(1 0 0)-oriented TiMo2Al2 surface (No. 127), 6.7 Å slab by TM -> theoretical band gap 0.00 eV
(11-20)-oriented alpha-Zr2N2S surface, 5.4 Å slab by DFT-LDA -> theoretical band gap 0.74 eV [experimental value: Zr2N2S (P63/mmc): optical gap 2.9 eV (film, nanostructure, 99 nm, ellipsometry)]
ScI3 (No. 148), two-dimensional structure, 1-layer by DFT-LDA -> theoretical band gap 2.14 eV
ZrCu2Ga (Fm-3m), (110) surface, 4.3 Å film by DFT-LDA -> theoretical band gap 0.00 eV